Computed values

Cu5Ta (space group P-62m, hexagonal), under uniaxial strain of +2% in the [0001] direction by PET-MAD-S 1.6 (machine-learned potential) → mean atomic volume 13 A^3/atom
MgCdSe2 (space group Amm2), +1% biaxial strain in the (100) plane by PET-OMat-S (machine-learned potential) → mean atomic volume 30 A^3/atom
ordered Sn0.5Si0.5P (space group I-42d, tetragonal) by r²SCAN → mean atomic volume 22 A^3/atom
antiperovskite Ba3OSn (space group Pm-3m, cubic), +3.6% biaxial strain parallel to (110) by DFT-LDA → mean atomic volume 32 A^3/atom [expt.: unstrained Ba3OSn (Pm-3m): volume 32.34 Å³/atom (diffraction)]